| Formula | Space group | Case | measured | Functional | Remark | Result |
|---|---|---|---|---|---|---|
| CoPtBr6 | R-3, no. 148 | - | - | HSE | - | highest spin magnetic moment among all atomic sites 2.693 Bohr magnetons |
| CdSnS2 | R-3m, no. 166 | - | - | HSE | - | computed bandgap energy 0.6 eV |
| ordered Mg0.25Zn0.75O | P-43m, no. 215 | - | Mg0.25Zn0.75O (alloy, P63mc): band gap = 3.83 eV (film, optical absorption) | HISS | - | computed bandgap energy 4.0 eV |
| Hg3S2Te | Imm2, no. 44 | - | - | Stillinger-Weber (force field) | without LO-TO splitting | highest phonon wavenumber at q = 0 (without LO–TO splitting) 343 cm⁻¹ |
| ordered InAs0.25P0.75 | Cm, no. 8 | - | - | PET-OMat-S (machine-learned potential) | - | formation enthalpy -0.2 eV per atom |
| Na3Ag2AuF6 | C2/m, no. 12 | biaxial ε_∥ = +1.6%, (001) plane | - | GGA-PBEsol | - | cell volume per atom 15 Å3/atom |
| BaMgAl2Si | Imm2, no. 44 | - | - | r²SCAN | - | cell volume per atom 24 Å3/atom |
| Sc6Sn2N | Fm-3m, no. 225 | - | - | GGA-PBEsol | - | bulk resistivity at room temperature 65 uOhm cm |
| PtSBr2 | P2_1/m, no. 11 | biaxial ε_∥ = -2%, (100) plane | - | rVV10 | - | computed E_g^dir 1.099 eV |
| RbCsAg3AuP2 | Cm, no. 8 | - | - | GGA-PBEsol | - | cell volume per atom 31 Å3/atom |
| MgPtIn | F-43m, no. 216 | - | - | GGA-PBEsol | - | DOS near E_F (about ±0.4 eV) 0.429 states/eV per atom |
| Ba2Sb2Se5 | P2_1/c, no. 14 | - | - | MACE-MPA-0 (machine-learned potential) | - | bulk modulus 21 GPa |